{"compound": "beta-N4Si3", "system": "neutral V(Si) center, 28-atom host supercell", "method": "r²SCAN", "total spin magnetic moment of the cell [μB]": 4}
{"compound": "Si2W", "system": "film, in (0001) orientation,, around 9 angstroms thick, outermost silicon swapped out for copper", "method": "GGA-PBEsol", "workfunction [eV]": 5.0}
{"compound": "trigonal CdNiSn2", "space_group": "No. 164", "method": "PET-OMat-S (machine-learned potential)", "remark": "without LO-TO splitting", "ω_max(Γ) [cm-1]": 182}
{"compound": "ZrGeSi2N4O2", "space_group": "P1", "method": "GGA-PBE", "remark": "doubtful", "electron effective mass m* [m_e]": 1.13}
{"compound": "hexagonal Ge3Pt4Si3", "space_group": "No. 187", "system": "neutral V(Ge) center (6-fold site), 30-atom host supercell", "method": "GGA-PBE", "average displacement of first-nearest-neighbor atoms away from the defect site [Å]": 0.024, "largest displacement magnitude among host-lattice atoms [Å]": 0.054}
{"compound": "tetragonal AgCl2Li (110) surface", "space_group": "No. 123", "system": "thickness t = 8.0 Å", "method": "MS2", "ionization potential (IP) [eV]": 4.9}
{"compound": "diaspore (AlHO2)", "space_group": "No. 62", "system": "(110) face, thickness t = 6.9 Å", "method": "r2SCAN+rVV10", "ionization potential (IP) [eV]": 6.2}
{"compound": "tetragonal CN2Nb4 (100) surface", "space_group": "No. 119", "system": "thickness t = 6.6 Å", "method": "r2SCAN+SOC", "remark": "doubtful: it includes the strain energy of another functional's geometry", "γ_surf [J/m^2]": 1.7}
{"compound": "MgZnO2", "space_group": "R-3m", "system": "(10-10) surface, 5.2 Å film", "method": "r²SCAN", "EA [eV]": 3.0}
{"compound": "Li4Cl3Br", "space_group": "R-3m", "method": "GGA-PBE", "computed direct band gap [eV]": 5.073}
{"compound": "orthorhombic Pb3S2Se (010) surface", "space_group": "No. 71", "system": "thickness t = 12.0 Å", "method": "GGA-PBEsol", "ionization potential (IP) [eV]": 4.4}
{"compound": "rhombohedral CeS2Ti (11-20) surface", "space_group": "No. 166", "system": "thickness t = 5.6 Å", "method": "GGA-PBEsol", "mean nearest-neighbour (NN) spacing [Å]": 2.474, "slab thickness between the outermost nuclei [Å]": 3.890, "shortest interatomic distance [Å]": 2.320}
{"compound": "CoRuCu2Al8", "space_group": "I4/mmm", "method": "GGA-PBEsol", "density ρ [g/cm³]": 4.415, "mean nearest-neighbour (NN) spacing [Å]": 2.452, "a-axis lattice constant [Å]": 5.737, "c-axis length [Å]": 11.49, "average distance d_avg from Ru to the 8 nearest atoms [Å]": 2.494, "average distance d_avg from Co to the 8 nearest atoms [Å]": 2.434}
{"compound": "orthorhombic Al2GaIn5P6Sb2", "space_group": "No. 42", "method": "PET-OMat-S (machine-learned potential)", "modulus of rigidity (Hill average) [GPa]": 29.83, "E_VRH [GPa]": 76.37, "maximum zone-centre vibrational frequency of the computational cell [cm-1]": 381.2, "mixing enthalpy with respect to Pmm2 Ga3AlP3Sb and Pmm2 In3AlP3Sb [meV/atom]": 1.435, "Poisson's ratio from the Hill-averaged bulk and shear moduli": 0.280, "Vickers hardness (empirical model) [GPa]": 4.504}
{"compound": "trigonal AlAs2Ga2Sb", "space_group": "No. 156", "method": "PET-MAD-S 1.6 (machine-learned potential)", "modulus of rigidity (Hill average) [GPa]": 36.79, "E_VRH [GPa]": 91.78, "elastic tensor component C11 [GPa]": 114.4, "elastic tensor component C12 [GPa]": 36.01, "elastic tensor component C13 [GPa]": 29.56, "elastic tensor component C33 [GPa]": 126.2}
{"compound": "Cs2PbSnI4Br2", "space_group": "Pmmm", "method": "r²SCAN", "remark": "doubtful: it includes the strain energy of another functional's geometry", "mixing enthalpy with respect to P4/mmm Cs2PbSnBr6 and P4/mmm Cs2PbSnI6 [meV/atom]": 16.80}
{"compound": "C2NbSi", "system": "film, in (11-20) orientation,, around 8 angstroms thick, outermost niobium swapped out for titanium", "method": "GGA-PBEsol", "mean nearest-neighbour (NN) spacing [Å]": 1.897, "vertical height h between the lowest and highest atoms [Å]": 6.417, "distance from a substituted site to the nearest host atom in the film [Å]": 1.950}
{"compound": "B3 BeS", "method": "GGA-PBEsol", "volume [Å^3/atom]": 14}
{"compound": "RuNiSnSi", "space_group": "Pmn21", "method": "GGA-PBEsol", "DOS within ~0.4 eV of E_F [states/eV per atom]": 0.464}
{"compound": "orthorhombic AlAsGa2Sb2 (100) surface", "space_group": "No. 44", "system": "thickness t = 6.4 Å", "method": "r²SCAN", "mean nearest-neighbour (NN) spacing [Å]": 2.559, "slab thickness between the outermost nuclei [Å]": 4.876, "shortest interatomic distance [Å]": 2.447}
{"compound": "trigonal C3GeSi8", "space_group": "No. 156", "system": "neutral V(Si) center (site 8 of 8), 36-atom host supercell", "method": "GFN1-xTB (tight binding)", "DOS within ~0.4 eV of E_F [states/eV per atom]": 0.189}
{"compound": "trigonal Ga2In2SSe3", "space_group": "No. 156", "system": "P(S) center, 1 out of 4", "method": "vdW-DF-cx", "remark": "doubtful", "total spin magnetic moment of the cell [μB]": 0.159, "maximum local spin moment [μB]": 0.036}
{"compound": "CuPt-ordered AlAs2Ga (11-20) surface", "space_group": "No. 160", "system": "thickness t = 6.1 Å", "method": "WC", "EA [eV]": 4.8}
{"compound": "trigonal AlInN3Y (11-20) surface", "space_group": "No. 156", "system": "thickness t = 4.8 Å", "method": "r²SCAN", "ionization potential (IP) [eV]": 3.8}
{"compound": "zircon-type CaCrO4 (110) surface", "system": "thickness t = 7.8 Å", "method": "B3LYP", "remark": "doubtful", "computed bandgap energy [eV]": 3.9}
{"compound": "alpha-INTi", "space_group": "No. 59", "system": "freestanding sheet, layer count 2", "method": "PBE+D3(BJ)", "mean nearest-neighbour (NN) spacing [Å]": 2.274, "vertical height h between the lowest and highest atoms [Å]": 14.68, "average spacing between adjacent layers [Å]": 8.897}
{"compound": "trigonal AlN2Sc (11-20) surface", "space_group": "No. 156", "system": "thickness t = 10.0 Å", "method": "HSE", "ionization potential (IP) [eV]": 4.9}
{"compound": "triclinic AlC2Ga7O8", "space_group": "No. 1", "method": "GGA-PBEsol", "density ρ [g/cm³]": 4.554, "mean nearest-neighbour (NN) spacing [Å]": 1.862, "a-axis lattice constant [Å]": 5.298, "unit-cell parameter b [Å]": 5.301, "c-axis length [Å]": 9.338, "average distance d_avg from Al to the 4 nearest atoms [Å]": 1.841}
{"compound": "WReS3Te", "space_group": "P21/m", "system": "sheet, 2 layers", "method": "r2SCAN+rVV10", "DOS within ~0.2 eV of E_F [states/eV per atom]": 0.416}
{"compound": "tetragonal Ge2Pb8SiSn", "space_group": "No. 139", "method": "GGA-PBE", "volume [Å^3/atom]": 32}
{"compound": "Al5As4Sb", "space_group": "R3m", "system": "(11-20) surface, 8.2 Å film", "method": "GGA-PBEsol", "ionization potential (IP) [eV]": 5.2}
{"compound": "zinc-blende BP", "space_group": "F-43m", "system": "(110) surface, 9.6 Å film", "method": "HSE06@PBE", "computed bandgap energy [eV]": 1.2, "expt.": "bulk BP (F-43m): band gap = 2.1 eV"}